* Cd3SSe2 in I-4m2: r2SCAN meta-GGA shear modulus (Hill average) 15.73 GPa, Young's modulus (Hill average) 43.06 GPa, elastic constant C11 81.54 GPa, elastic constant C12 34.26 GPa, elastic constant C13 48.93 GPa
* PbCuSe2 in P4/mmm: DFT (PBEsol) volume 22.4 Å³ per atom
* In3BN4 in P3m1: LAK energy of formation 0.06 eV per atom
* klockmannite CuSe in P63/mmc: PBE+D3(BJ) volume 19.7 Å³ per atom [lab value: volume 19.31 Å³/atom (diffraction)]
* BeTe2 in Pa-3: DFT (PBE) (remark: doubtful) longitudinal speed of sound in a polycrystal 3.777 km/s, transverse speed of sound in a polycrystal 2.064 km/s, elastic Debye temperature 240.1 K
* Ge5Si4Sn in I-4m2, uniaxial [110] strain of +0.5%: DFT (PBEsol) energy relative to the unstrained cell 0.154 meV/atom, uniaxial stress, positive in tension 0.485 GPa
* GeS4Sb2, nanosheet, uniaxial strain of +2.4% in the sheet plane, transverse to the shortest primitive vector: DFT-LDA (remark: doubtful) work function 5.41 eV
* S5TaV in P2/m, at a pressure of 4 GPa: DFT (PBEsol) density of states within about 0.4 eV of the Fermi level 0.473 states/eV per atom
* zincblende GeSi: r2SCAN meta-GGA energy relative to the I-4m2 structure -432.2 meV/atom
* C2HfSi in R3m, ε_biax = +2% in the (0001) plane: DFT (PBEsol) energy relative to the unstrained cell 10.40 meV/atom, mean in-plane stress, positive in tension 6.237 GPa
* LiLuCr3O8 in P3m1: PBE+U energy of formation -2.47 eV per atom
* CoNiSi2 in P4/mmm, -3.6% biaxial strain in the (100) plane: DFT-LDA density of states within about 0.2 eV of the Fermi level 0.560 states/eV per atom, energy relative to the unstrained cell 8.130 meV/atom, mean in-plane stress, positive in tension -2.345 GPa
* wurtzite CdSe in P63mc: AM05 computed smallest direct gap 0.724 eV [lab value: band gap 1.7 eV (hexagonal)]
* AsGaInP in R3m: r2SCAN meta-GGA volume 24.3 Å³ per atom
* GeSi3TaTi in C2: DFT (PBE) density of states within about 0.2 eV of the Fermi level 0.275 states/eV per atom
* ClSbSn in P3m1, at a pressure of 4 GPa: PBE+D3(BJ) change in volume -9.682 %